compound & symmetry & system & theory & V/N [Å³/atom] & expt. \\
\hline
strontium titanium ruthenium oxide (Sr2TiRuO6) & I4/m, #87 & - & DFT-r2SCAN & 12.1 & - \\
InBN2 & Cm, #8 & - & DFT (LDA) & 11.1 & - \\
chromium molybdenum nitride (CrMoN2) & P63/mmc, #194 & (0001) plane strained biaxially by +3.6% & optB88-vdW & 9.6 & - \\
scandium silver bromide (ScAgBr4) & P2/m, #10 & -2.4% uniaxial strain parallel to [001] & vdW-DF-C09 & 27.1 & - \\
W-Mo compound WMo & Cmme, #67 & external pressure of 6 GPa & vdW-DF-cx & 15.4 & - \\
SnGeSe2 & Pmn21, #31 & - & DFT (LDA) & 23.6 & - \\
scandium indium aluminum nitride (ScInAl2N4) & Pm, #6 & - & DFT-PBEsol & 12.4 & - \\
Ru4Ge3Si & R3 & - & DFT-PBE & 14.3 & - \\
HfVTi2O8 & P422 & - & PET-OMat-S (machine-learned potential) & 10.1 & - \\
magnesium platinum oxide (Mg2Pt3O8) & R-3m, #166 & (10-10) plane strained biaxially by +2% & MACE-MPA-0 (machine-learned potential) & 12.3 & - \\
Ge3Hf3N8 & R-3m & - & DFT-PBEsol & 11.6 & - \\
lead tin titanium oxide (Pb2SnTiO6) & P21/c, #14 & - & DFT-PBEsol & 12.7 & - \\
TiPtSi & F-43m & - & CHGNet 0.3.0 (machine-learned potential) & 17.0 & - \\
NbPtSe2Te2 & P2/m, #10 & external pressure of 1 GPa & PBE+D3(BJ) & 23.4 & - \\
Co-Ni-W compound CoNi3W8 & Pm-3m, #221 & - & SevenNet-l3i5 (machine-learned potential) & 16.0 & - \\
Pt-Cu compound PtCu2 & I4/mmm, #139 & - & PET-OMat-S (machine-learned potential) & 13.1 & - \\
CdHgS2 & R3m & -1.2% biaxial strain in the (0001) plane & PET-OMAD-S (machine-learned potential) & 24.7 & - \\
hafnium tantalum silicide (HfTa2Si6) & C222, #21 & (010) plane strained biaxially by +1.6% & DFT-PBE & 15.5 & - \\
NiAs-type CrTe & P63/mmc & -3% biaxial strain in the (0001) plane & DFT-PBEsol & 20.1 & unstrained CrTe (P63/mmc): volume = 21.31 Å³/atom (diffraction) \\
Ni-Pd compound NiPd & P-3m1, #164 & - & DFT-PBEsol & 12.7 & - \\
lead magnesium molybdenum oxide (Pb2MgMoO6) & I4/m, #87 & (001) plane strained biaxially by -2% & DFT-PBE & 12.7 & - \\
tungsten molybdenum oxide (W2MoO9) & Cmmm, #65 & external pressure of 5 GPa & RPBE & 15.0 & - \\
lithium copper bismuth oxide (LiCu4BiO4) & C2, #5 & (001) plane strained biaxially by -1.5% & DFT-PBEsol & 13.0 & - \\
SnSiO4 & Fmmm, #69 & - & DFT-PBEsol & 23.0 & - \\
La-Mg-In compound La2MgIn9 & P-3m1, #164 & (0001) plane strained biaxially by -3% & DFT-PBE & 25.8 & - \\
GeSi7 & P-4m2, #115 & - & DFT-PBEsol & 20.7 & - \\
CdHgSeTe & P3m1, #156 & - & MACE-MPA-0 (machine-learned potential) & 33.6 & - \\
Ge2InSbTe5 & P3m1 & - & rVV10 & 31.5 & - \\
diindium pentatelluride & I4/m, #87 & - & DFT (LDA) & 32.8 & In2Te5 (C2/c): volume = 35.19 Å³/atom (diffraction) \\
iridium platinum silicide (IrPtSi2) & Pmn21, #31 & - & DFT-PBEsol & 14.5 & - \\
scandium gallium nitride (ScGaN2) & P-4m2, #115 & - & SevenNet-l3i5 (machine-learned potential) & 13.3 & - \\
Ca4CBr4 & I4/mmm, #139 & - & PET-MAD-S 1.6+D3(BJ) (machine-learned potential) & 24.3 & - \\